1. RhCoAl2 (P4/mmm, #123), Zn_Co defect, 12.5% Zn substitution: DFT-PBE lattice constant a 2.963 Å, lattice constant c 5.822 Å, mean distance from the doped site to its 8 nearest neighbours 2.579 Å, change in volume per atom 1.440 %
2. ordered W0.5Mo0.5Te2 (P-6m2, #187), Br_Te defect (next to 3 W), 25% Br substitution: rev-vdW-DF2 lattice constant a 3.460 Å, lattice constant c 14.30 Å, mean distance from the doped site to its 3 nearest neighbours 2.746 Å, change in volume per atom -2.748 %
3. Ba2ZrSnO6 (P4/mmm, #123): DFT-PBEsol lattice constant a 4.163 Å, lattice constant c 8.256 Å, density 6.737 g/cm³, mean distance to the nearest neighbour 2.237 Å, mean distance from Ba to its 12 nearest neighbours 2.936 Å
4. V2N3 (P-3m1), Mo substituting for V, 1 in 14: DFT-PBEsol lattice constant a 2.786 Å, lattice constant c 6.232 Å, mean distance from the doped site to its 6 nearest neighbours 2.058 Å, change in volume per atom 1.008 %
5. ordered Ge0.1875Si0.8125 (Cm, #8), P_Si defect (site 7 of 13), 7.69% P substitution: DFT-PBEsol lattice constant a 25.14 Å, lattice constant b 3.883 Å, lattice constant c 6.685 Å, mean distance from the doped site to its 4 nearest neighbours 2.334 Å, change in volume per atom -1.407 %
6. IrPtSi2 (P2_1/m, #11): DFT-PBEsol lattice constant a 5.420 Å, lattice constant b 3.550 Å, lattice constant c 6.035 Å, density 12.68 g/cm³, mean distance to the nearest neighbour 2.408 Å, β of the conventional cell 90.63 °
7. TaMo3S8 (P-6m2), P substituting for S (site 4 of 4), 1 in 24: PBE+D3(BJ) lattice constant a 3.193 Å, lattice constant c 23.82 Å, mean distance from the doped site to its 3 nearest neighbours 2.420 Å, change in volume per atom -0.538 %
8. AlSb (Cmc2_1, #36), Pb_Al defect, 1-in-16 doping, with +1.2% equibiaxial strain parallel to (11-20): DFT-PBE lattice constant a 4.412 Å, lattice constant b 7.702 Å, lattice constant c 7.320 Å, mean distance from the doped site to its 4 nearest neighbours 2.991 Å, change in volume per atom 1.106 %
9. TiO2-II (Pbcn): DFT-r2SCAN lattice constant a 4.548 Å, lattice constant b 5.513 Å, lattice constant c 4.907 Å [measured: a = 4.531, b = 5.501, c = 4.906 Å (powder, on the paper's own axes)]
10. γ-TiAl (P4/mmm), Zr substituting for Ti, 6.25% Zr: DFT-PBEsol lattice constant a 2.809 Å, lattice constant c 4.049 Å, mean distance from the doped site to its 12 nearest neighbours 2.870 Å, change in volume per atom 1.233 %
11. TaSiC2 (P63mc), N substituting for C (next to 3 Si and 1 Ta), 1 in 16: DFT-PBEsol lattice constant a 3.170 Å, lattice constant c 11.10 Å, mean distance from the doped site to its 4 nearest neighbours 1.992 Å, change in volume per atom -0.558 %
12. YSc4InN6 (C2): DFT-PBE lattice constant a 5.652 Å, lattice constant b 9.782 Å, lattice constant c 5.663 Å
13. FeCoC2O6 (R-3, #148), In_Co defect, on 1 of 4 sublattice sites: DFT (LDA) lattice constant a 4.639 Å, lattice constant c 14.50 Å, mean distance from the doped site to its 6 nearest neighbours 2.132 Å, change in volume per atom 2.848 %
14. cubic GaN: DFT-PBE lattice constant a 4.548 Å [measured: a = 4.49 Å]
15. WTi4C5 (R-3m): DFT-PBEsol lattice constant a 3.038 Å, lattice constant c 37.39 Å
16. RbZn4As3 (P4/mmm, #123): DFT-r2SCAN lattice constant a 4.150 Å, lattice constant c 10.41 Å [measured: a = 4.171, c = 10.355 Å (200 K, diffraction)]
17. Au3Cu3Sn2 (Amm2, #38): DFT-PBEsol lattice constant a 4.339 Å, lattice constant b 6.051 Å, lattice constant c 10.08 Å
18. aurostibite (AuSb2): DFT-r2SCAN lattice constant a 6.733 Å [measured: a = 6.65 Å (C2 (pyrite type), diffraction)]
19. CsCl-type LaZn (Pm-3m), Cu substituting for Zn, 1 in 16: DFT-r2SCAN lattice constant a 3.746 Å, mean distance from the doped site to its 8 nearest neighbours 3.207 Å, change in volume per atom -0.507 %
20. Sc3InAl2N6 (P3m1, #156): DFT-PBEsol lattice constant a 3.092 Å, lattice constant c 15.15 Å
21. ScInN2 (P4/mmm), Si substituting for In, 1 in 8: DFT-PBEsol lattice constant a 3.191 Å, lattice constant c 4.599 Å, mean distance from the doped site to its 6 nearest neighbours 2.053 Å, change in volume per atom -1.935 %
22. trigonal GeSb4Te7, Bi_Te defect (site 1 of 4), on 1 of 28 sublattice sites: rVV10 lattice constant a 4.368 Å, lattice constant c 23.99 Å, mean distance from the doped site to its 3 nearest neighbours 3.083 Å, change in volume per atom -0.301 %
23. Sc3Al2N5 (C2/m): DFT-PBEsol lattice constant a 10.09 Å, lattice constant b 3.048 Å, lattice constant c 7.494 Å, density 4.253 g/cm³, mean distance to the nearest neighbour 2.114 Å, β of the conventional cell 118.7 °
24. PbCl2-type BaCl2: DFT-PBEsol lattice constant a 7.773 Å, lattice constant b 4.682 Å, lattice constant c 9.359 Å [measured: a = 7.865, b = 4.731, c = 9.421 Å (quoted from Brackett et al., on the paper's own axes)]